Simulation summary

HSE run on orthorhombic CsSrTaO₄ [Cmcm] finished: volume = 15.3 Å³ per atom
r²SCAN+rVV10 run on tetragonal Cs₂BiCl₆ [I4/mmm] finished: volume = 31.2 Å³ per atom
GGA-PBE run on GdOs2 [P63/mmc] finished: volume = 18.3 Å³ per atom [measured: volume 18.05 Å³/atom (diffraction)]
r²SCAN run on cubic Ni₃SiH [Pm3̄m] finished: volume = 8.8 Å³ per atom